We ran HSE06 hybrid DFT on CsInZrF₆ in No. 5 and found that its calculated bandgap energy is 4.82 eV.
We ran r2SCAN+rVV10 on ScTlSnBr6 in P312 (+0.75% uniaxial strain along [1-100]) and found that its energy relative to the unstrained structure is 0.042 meV atom⁻¹ and its uniaxial tensile stress (negative in compression) is 0.053 GPa.
Experiment gives unstrained Sn (I41/amd) a volume of 27.05 Å³/atom (diffraction). When lonsdaleite-type Sn (-0.5% biaxial strain in the (0001) plane) is calculated with MACE-MPA-0 (machine-learned potential), the cell volume per atom is 35.3 Å3/atom.
When cristobalite-type BAsO₄ (+1.2% biaxial strain in the (110) plane) is calculated with evGW0@r2SCAN, the calculated direct band gap is 8.851 eV.
We ran PET-OMat-S (machine-learned potential) on RuNiAgAl2 in I4mm and found that its G_VRH is 68.01 GPa, its polycrystalline Young's modulus (Hill) is 175.8 GPa, its C11 is 222.0 GPa, its C12 is 112.7 GPa, its C13 is 106.4 GPa and its C33 is 185.0 GPa.
When Al₃PAsSb in No. 21 (-3% uniaxial strain along [010]) is calculated with DFT (PBEsol), the energy relative to the unstrained structure is 4.231 meV atom⁻¹ and the uniaxial tensile stress (negative in compression) is -1.785 GPa.
We ran vdW-DF-cx on SrCaAlNbO₆ in No. 216 and found that its direction-averaged hole mass mh (harmonic mean) is 1.143 m_0, its G_VRH is 117.2 GPa, its polycrystalline Young's modulus (Hill) is 289.7 GPa, its highest Γ-point phonon frequency of the simulation cell is 870.0 cm^-1, its ν (Hill average) is 0.236 and its polycrystalline longitudinal sound velocity is 8.314 km/s.
Experiment gives unstrained CdS (F-43m) a volume of 24.81 Å³/atom (diffraction). We ran r2SCAN meta-GGA on rock-salt CdS in Fm-3m (+1% biaxial strain in the (111) plane) and found that its cell volume per atom is 20.6 Å3/atom.